{"formula": "lead tin selenide (PbSn4Se5)", "sg": "R-3m, #166", "xc": "BEEF-vdW", "remark": "without LO-TO splitting", "highest-frequency Γ mode without LO–TO splitting [cm⁻¹]": 148}
{"formula": "silver gallium selenide", "sg": "P-4m2, #115", "xc": "rev-vdW-DF2", "remark": "without LO-TO splitting", "highest-frequency Γ mode without LO–TO splitting [cm⁻¹]": 226, "experiment": "AgGaSe2 (I-42d): highest zone-centre phonon = 254.8 cm⁻¹ (Raman scattering)"}
{"formula": "lanthanum zirconium tantalum germanide (La2ZrTaGe2)", "sg": "Immm, #71", "case": "lattice fixed to that of La2HfZrGe2", "xc": "PET-OMat-S (machine-learned potential)", "remark": "without LO-TO splitting", "highest-frequency Γ mode without LO–TO splitting [cm⁻¹]": 188}
{"formula": "Al2InNP2", "sg": "P3m1, #156", "xc": "DFT-r2SCAN", "remark": "without LO-TO splitting", "highest-frequency Γ mode without LO–TO splitting [cm⁻¹]": 695}